Simulation summary

crystal	symmetry	system	expt.	theory	remark	result
4H-carborundum	-	Sb-for-Si substitution (SbSi) (site 1 of 2), 1/16 substitution	undoped SiC (4H polytype, P63mc): band gap = 3.26 eV	r2SCAN meta-GGA	-	calculated largest eigenvalue gap in the neighborhood of the Fermi level 2.507 eV; calculated HOMO-LUMO gap 0.000 eV
NaLiSiH6(1 1 0) surface	F-43m, No. 216	10.0 Å slab	-	rSCAN	-	calculated bandgap 2.27 eV
Ni4GeSi3	Pmm2, No. 25	As-for-Si substitution (AsSi) (next to 6 Ni and 4 Si), As doping level: 16.7%	-	LAK	-	DOS near EF (about ±0.4 eV) 0.349 states/eV per atom
Ba2PCl	R-3m, No. 166	-	-	HSE06@PBE	-	calculated Eg (direct) 1.930 eV
indium monoiodide (InI)	Cmcm, No. 63	two-dimensional structure, thickness 1 layer	-	DFT-LDA	-	E_vac − E_VBM 5.15 eV
Al6P2NAs3	P31m, No. 157	-	-	MACE-MPA-0 (machine-learned potential)	-	longitudinal wave speed cL in a polycrystal 6.352 km/s; speed of sound (shear waves, polycrystal) 3.216 km/s; Debye temperature (elastic) 397.6 K
Ti2Al5	R-3m, No. 166	neutral O interstitial defect (O(i)), 28-site supercell, μ_Ti at the Ti-rich limit	-	GGA-PBE	doubtful: it includes the strain energy of another functional's geometry	E_form -5.24 eV
HfZrP2ICl	-	two-dimensional structure	-	r2SCAN meta-GGA	-	E_vac − E_VBM 5.80 eV
Ni2MnGa(1 0 0) surface	I4/mmm, No. 139	3.8 Å slab	-	GGA-PBE	-	E_surf 1.73 J/m²
indium(III) phosphide (InP)	-	(1 1 0) facet, 8.3 Å slab	surface energy = 0.86 J/m² ((110) face, fracture surface energy)	GGA-PBEsol	-	E_surf 0.68 J/m²
Cu2NiSn	Cmcm, No. 63	-	Cu2NiSn (alloy, Fm-3m): formation enthalpy = -56.39 kJ/mol (298 K, tin solution drop calorimetry)	GGA-PBE	-	formation energy -0.06 eV/atom
HfTiNbVO8	Cm	-	-	PBE+rVV10L	-	DOS near EF (about ±0.4 eV) 0.309 states/eV per atom; spin polarization ratio near the Fermi energy 80.56 %; largest atomic spin magnetic moment 1.670 Bohr magnetons
CdZnSeTe(11-20) surface	P3m1, No. 156	4.3 Å slab	-	GGA-PBEsol	-	mean nearest-neighbour distance 2.479 angstrom; separation of the film's two opposite outermost atomic planes 3.058 angstrom; shortest interatomic distance d_min 2.373 angstrom
BaMgC2O6	R-3m	(11-20) surface, 5.0 Å film	-	PBE0@PBE	-	E_vac − E_VBM 8.25 eV
BST 50/50 (BaSrTi2O6)	P4mm, No. 99	neutral O monovacancy (VO) (site 1 of 4), pure-element reservoirs, 30-atom supercell	-	SevenNet-0 (machine-learned potential)	-	E_form 4.99 eV
In5NP3As(0 1 0) surface	Imm2, No. 44	8.2 Å slab	-	HSE06 hybrid DFT	-	calculated bandgap 0.98 eV
ReSTe(0 0 1) surface	F-43m, No. 216	5.0 Å slab	-	GGA-PBEsol	-	E_surf 0.67 J/m²
collapsed tetragonal calcium iron arsenide	-	Co-for-Fe substitution (CoFe), 1/10 substitution	-	GGA-PBEsol	-	DOS near EF (about ±0.4 eV) 0.619 states/eV per atom
Ru2GeSi	P21, No. 4	-	-	GGA-PBE	-	formation energy -0.43 eV/atom
Al8Se7S	Cm	-	-	r2SCAN meta-GGA	-	calculated largest eigenvalue gap in the neighborhood of the Fermi level 1.517 eV; calculated HOMO-LUMO gap 1.517 eV
ε-iron monosilicide(0 0 1) surface	P213, No. 198	11.1 Å slab	-	r2SCAN meta-GGA	doubtful	vacuum work function 4.59 eV
SrMgO4	P21/c, No. 14	-	-	GGA-PBEsol	-	D_calc 4.101 g/cm^3; mean nearest-neighbour distance 1.730 angstrom; a 5.130 angstrom; b 4.932 angstrom; lattice constant c 5.634 angstrom; conventional unit-cell parameter β 92.00 °
TiMoN(1 0 0) surface	I-4m2, No. 119	6.4 Å slab	-	DFT-LDA	-	vacuum work function 4.20 eV
rutile-type silicon dioxide(1 0 0) surface	-	14.7 Å slab	SiO2 (amorphous): mean surface energy = 0.26 J/m² (296 K, total surface energy (enthalpy), heat of solution)	GGA-PBEsol	-	E_surf 1.29 J/m²
ScTaO4	Pc	-	-	DFT-LDA	-	calculated bandgap 2.76 eV
W2Co3Ir	R-3m, No. 166	-	-	GGA-PBEsol	-	D_calc 16.25 g/cm^3; mean nearest-neighbour distance 2.480 angstrom; a 4.660 angstrom; lattice constant c 12.01 angstrom; average distance d_avg from Co to the 6 nearest atoms 2.357 angstrom; average distance d_avg from Ir to the 6 nearest atoms 2.412 angstrom
B6N3AsP2(10-10) surface	P31m, No. 157	8.7 Å slab	-	DFT-LDA	-	mean nearest-neighbour distance 1.623 angstrom; separation of the film's two opposite outermost atomic planes 8.066 angstrom; shortest interatomic distance d_min 1.438 angstrom
TiWN(11-20) surface	P3m1, No. 156	4.5 Å slab	-	GGA-PBE	-	vacuum work function 3.37 eV
MgCd2O3	Cm, No. 8	-	-	GGA-PBE	-	calculated bandgap 0.60 eV
Ge3SSeTe(0 1 0) surface	Cm, No. 8	4.0 Å slab	-	LAK	-	conduction band minimum below the vacuum level 3.88 eV
InGaAlP3(0 1 0) surface	Cm, No. 8	4.0 Å slab	-	PBE0@PBE	-	conduction band minimum below the vacuum level 2.99 eV
Co2PtNi2(11-20) surface	R3m, No. 160	3.9 Å slab	-	r2SCAN meta-GGA	-	DOS near EF (about ±0.2 eV) 0.847 states/eV per atom; spin polarization ratio near the Fermi energy -55.99 %; largest atomic spin magnetic moment 2.152 Bohr magnetons